Computed values

| Formula | Space group | Method | Volume [Å³ per atom] | observed |
|---|---|---|---|---|
| monoclinic CsKCuCl4 | P21/m | r2SCAN+U+rVV10 | 29 | - |
| cubic ScMgCo4 | F-43m | r2SCAN | 13 | - |
| rhombohedral Ba2Zn(BO3)2 | R-3m | r2SCAN | 12 | Ba2Zn(BO3)2 (Pca21): volume 15.12 Å³/atom (diffraction) |
| cubic Zr2MoCu | Fm-3m | r2SCAN | 18 | - |